First-principles data

Task: estimate the r2SCAN+U result for NiV2O6 (space group No. 15).
Answer: volume 13.1 Å³/atom
Experiment gives NiV2O6 (P-1) a volume of 10.88 Å³/atom (diffraction).

Task: estimate the r2SCAN result for Rb2Y3BO4N2 (space group No. 166).
Answer: volume 16.1 Å³/atom

Q: What does r2SCAN give for Y4Sc3Pd4 (space group No. 36)?
A: The volume is 23.4 Å³/atom.

Q: What does r2SCAN give for Sc2Ga2Al5 (space group No. 123)?
A: The volume is 17.3 Å³/atom.